First-principles data

When RbCu2VS4 (Ama2) is measured, the band gap is 1.45 eV (optical measurement). RbCu2VS4 (Ama2) was studied in LC-ωPBE, where its calculated band gap equals 7.1 eV.